Benchmark for Ba4Y2Fe2O11 (Pmc21)

Volume: lab: 15.66 Å³/atom (diffraction) | calculated: HSE06 15.6 Å³/atom; r2SCAN 15.66 Å³/atom; r²SCAN+U 15.7 Å³/atom